First-principles data

Q: What does DFT-PBEsol give for AlCoMnNi (space group P4mm, #99) (applied [110]–[001] shear of +2.25%)?
A: The magnetization M is 1.13 μB/atom.
As measured, unstrained AlCoMnNi (alloy, Pm-3m) has a saturation moment per atom of 1.17 μB (0 K, VSM at 1.5 T).

Q: What does LDA+U give for Hf2O8TiW (space group Pm, #6)?
A: The magnetization M is 0.00 μB/atom.

Task: estimate the DFT-PBE result for Fe3Ni2Pt (space group P4/mmm, #123) (at the lattice parameters of Fe3PtPd2).
Answer: magnetization M 1.71 μB/atom

Task: estimate the DFT-r2SCAN result for BiGdPt (space group F-43m, #216).
Answer: magnetization M 2.34 μB/atom
Experimentally, it has a saturation moment per atom of 2.167 μB (single crystal, in a saturating field, 1.4 K, high-field magnetisation).

Task: estimate the DFT-PBE result for AlFe2MnO6 (space group P4/mmm, #123) (8 GPa).
Answer: magnetization M 1.16 μB/atom

Task: estimate the DFT-PBE result for a sheet of NiPS3 (remark: not the ground state).
Answer: magnetization M 0.40 μB/atom

Task: estimate the rSCAN result for CuGe2O6Sn3 (space group P4mm, #99).
Answer: magnetization M 0.01 μB/atom

Task: estimate the rev-vdW-DF2 result for brucite-type FeH2O2.
Answer: magnetization M 0.80 μB/atom

Q: What does DFT-r2SCAN give for CoLa2O6Tl (space group P21/c, #14)?
A: The magnetization M is 0.00 μB/atom.

Q: What does DFT-HSE06 give for HfO4V (space group P-4m2, #115) (20 GPa)?
A: The magnetization M is 0.17 μB/atom.

Q: What does DFT-HSE06 give for MgMnF4 (space group Cmmm) (+2% uniaxial strain along [010])?
A: The magnetization M is 0.83 μB/atom.

Task: estimate the DFT-r2SCAN result for TaCo2 (space group Fd-3m) (+1% biaxial strain in the (111) plane).
Answer: magnetization M 1.01 μB/atom

Q: What does DFT-r2SCAN give for CoCrF6Na (space group P42nm, #102)?
A: The magnetization M is 0.67 μB/atom.

Q: What does revTPSS give for AlO6RuSb2 (space group C2/m, #12) (12 GPa)?
A: The magnetization M is 0.08 μB/atom.

Task: estimate the LDA (VWN) result for VSn2S6 (space group P-3m1) (at 3 GPa).
Answer: magnetization M 0.12 μB/atom

Q: What does DFT-PBEsol give for F6IrLi (space group R-3, #148)?
A: The magnetization M is 0.25 μB/atom.

Q: What does PBE+U give for F18GeLi6Mn2 (space group P321, #150)?
A: The magnetization M is 0.22 μB/atom.

Task: estimate the revTPSS result for CoPd (space group R-3m, #166) (uniaxial strain ∥ [0001]: +2.25%, transverse dimensions constant).
Answer: magnetization M 1.10 μB/atom
In experiments on unstrained CoPd (alloy, Fm-3m), the saturation moment per atom is 1.165 μB (magnetic induction).

Q: What does DFT-PBE give for Fe5O8Ti (space group R-3m, #166) (at the lattice parameters of Fe5NiO8) (remark: doubtful)?
A: The magnetization M is 1.32 μB/atom.

Q: What does DFT-r2SCAN give for Br3Cl3OsRb2 (space group Fmm2, #42)?
A: The magnetization M is 0.22 μB/atom.

Task: estimate the RPBE result for Hf2Se8VZr (space group P-3m1, #164).
Answer: magnetization M 0.09 μB/atom

Q: What does WC give for CrGa4 (space group Immm, #71) (remark: not the ground state)?
A: The magnetization M is 0.64 μB/atom.

Task: estimate the PBE+U result for MnOTeZn (space group P3m1, #156).
Answer: magnetization M 1.25 μB/atom

Task: estimate the rev-vdW-DF2 result for Co3SSe2 (space group P4/nmm, #129).
Answer: magnetization M 0.13 μB/atom